Computed values

TaAl2C2 (C2/c) was studied in PET-OMat-S (machine-learned potential), where its volume equals 12 A^3/atom.

Within HSE06, Mo2Ta3Nb4 (P-3m1) is found to have a volume of 17 A^3/atom.

Nb6C5N (P-31m) (-1.5% biaxial strain in the (0001) plane) was studied in r2SCAN, where its volume equals 11 A^3/atom.

Ge3Si6C (R3m) (-1% biaxial strain in the (0001) plane) was studied in PBEsol, where its volume equals 18 A^3/atom.

Within PBEsol, GeSc2S2Te2 (Imm2) is found to have a volume of 24 A^3/atom.

Within PBEsol, rutile tin(IV) oxide is found to have a volume of 12 A^3/atom. When it is measured, the volume is 11.92 Å³/atom (diffraction).

InCu2Y2 (P4/mbm) (uniaxial strain ε = +2.4% along [110]) was studied in r²SCAN+rVV10, where its volume equals 21 A^3/atom.

Within PBEsol, ordered LiIn0.5Ga0.5SeTe (P1) is found to have a volume of 27 A^3/atom.